Calculated properties

According to DFT-r2SCAN, protactinium tetrabromide in I4_1/amd, tetragonal has a volume of 32 Å³/atom. As measured, it has a volume of 30.98 Å³/atom (diffraction).

According to DFT-PBEsol, CuZnO2 in P3m1, trigonal has a density of states within about 0.2 eV of the Fermi level of 0.682 states/eV per atom and a mean Fermi velocity of 2.102 10⁵ m/s.

According to DFT (LDA), CrMnTe2 in Pnnm, orthorhombic (biaxial ε∥ = -0.75%, (001) plane) has a lattice constant a of 5.857 Å, a lattice constant b of 6.621 Å, a lattice constant c of 3.870 Å, a density of 8.015 g/cm³, a mean distance to the nearest neighbour of 2.655 Å and a shortest distance from Te to its first shell of neighbours of 2.654 Å.

According to revTPSS, Ru2RhPt in P3m1 (-2.4% uniaxial strain along [1-100]) (remark: doubtful: the k-mesh, or the interpolation on it, may be too coarse) has a density of states within about 0.2 eV of the Fermi level of 1.172 states/eV per atom.

According to MACE-MPA-0+D3(BJ) (machine-learned potential), ScSn2BiO6 in Imm2 has a volume of 15 Å³/atom.

According to PBE+U, Gd2InSbO7 in Imma, orthorhombic has a volume of 14 Å³/atom.

According to DFT-r2SCAN, NiSe in P42/mmc (-3% uniaxial strain along [001]) has a lowest optical phonon at the zone centre (negative if imaginary) of 128.8 cm⁻¹.

According to RPBE, ScCu2 in I4/mmm has a lowest optical phonon at the zone centre (negative if imaginary) of 156.5 cm⁻¹.

According to DFT-PBEsol, Cd4HfSnO8 in P2/m, monoclinic (remark: doubtful) has a hole mass (harmonic mean over directions) of 1.819 m_e.

According to rev-vdW-DF2, K4P3Cl3 in Cm, monoclinic (remark: doubtful: it relaxed to a cell whose proportions differ from the given one's by over 8%) has a mean electron mass of 1.14 m_e.

At the DFT-PBEsol level, Zr3TiNb2N6 in Pm, monoclinic shows a density of states within about 0.4 eV of the Fermi level of 0.382 states/eV per atom.

According to DFT-PBE, Cs2Sn2Br3I3 in Pmmm, orthorhombic (biaxial ε∥ = -1.5%, (001) plane) has a calculated smallest direct gap of 0.214 eV. As measured, unstrained Cs2Sn2Br3I3 (alloy, Pm-3m) has a band gap of 1.56 eV (diffuse reflectance).

According to MACE-MPA-0 (machine-learned potential), ZrWO5 in P1 has a bulk modulus of 161 GPa.

According to PBE+D4, CaSe2 in I4/mmm, tetragonal (remark: doubtful: the gap is so narrow that the bands may be crossed or inverted) has a calculated smallest direct gap of 0.391 eV.

At the DFT-PBEsol level, PbGe4 in I-4m2 shows an energy of formation of 0.2 eV/atom.

According to GLLB-SC, HfSiC2 in Cm, monoclinic (+1.2% shear deformation between [001] and [010]) (remark: doubtful) has a mean electron mass of 0.87 m_e.

According to MACE-MPA-0 (machine-learned potential), Pb2SnS2Se in Imm2, orthorhombic (remark: without LO-TO splitting) has a top optical phonon of 191 cm-1.

At the DFT-PBEsol level, RbIn3Se2 in P-3m1, trigonal (at the lattice parameters of RbAu3Se2) shows a lowest optical phonon at the zone centre (negative if imaginary) of -99.84 cm⁻¹.

According to SevenNet-l3i5 (machine-learned potential), CdSiN2 in P3m1, trigonal has a shear modulus (Hill average) of 55.73 GPa, a Young's modulus (Hill average) of 147.4 GPa, an elastic constant C11 of 198.6 GPa, an elastic constant C12 of 89.98 GPa, an elastic constant C13 of 93.57 GPa and an elastic constant C33 of 320.0 GPa.

At the r²SCAN+D3(BJ) level, WMo3S6Se2 in Cm, monoclinic (pressurized to 6 GPa) shows a lattice constant a of 24.32 Å, a lattice constant b of 3.152 Å, a lattice constant c of 5.457 Å, a density of 6.692 g/cm³, a mean distance to the nearest neighbour of 2.403 Å and a shortest distance from Mo to its first shell of neighbours of 2.381 Å.

At the MACE-MPA-0 (machine-learned potential) level, a 2D form of cobalt chloride (both in-plane lattice constants changed by +2.4%) (remark: without LO-TO splitting) shows a top optical phonon of 218 cm-1.

At the DFT-PBEsol level, ScBN2 in P3m1, trigonal (remark: doubtful) shows a mean electron mass of 0.92 m_e.

At the MACE-MPA-0 (machine-learned potential) level, W5Mo2 in Fmmm, orthorhombic (+1.2% uniaxial strain parallel to [010]) shows a volume of 16 Å³/atom.

According to DFT-PBEsol, Sn2SiGe3 in Cm, monoclinic has a volume of 26 Å³/atom.